HgO [C2/c], Cu on the Hg site (Cu_Hg), site fraction 1/18 | HSE06+D3(BJ) | calculated largest energy gap near the Fermi level 2.097 eV | calculated HOMO-LUMO gap 2.097 eV | net spin magnetisation per cell 1 μ_B | maximum atom-resolved spin moment 0.724 μ_B [experiment: undoped HgO (Pnma): band gap 1.9 eV (powder)]
Pb4SnS4Se [Cm] | HSE03 | calculated band gap 0.5 eV
D019 Ti₃In [P6₃/mmc], Mn on the Ti site (Mn_Ti), site fraction 1/18 | r2SCAN+rVV10 | spin polarisation in the vicinity of the Fermi level -2.30 % | net spin magnetisation per cell 2.809 μ_B | maximum atom-resolved spin moment 3.859 μ_B
Ta₃TiC₃Si [Cm], (010) surface, slab thickness = 6.1 Å | DFT (r2SCAN) | calculated band gap 0.0 eV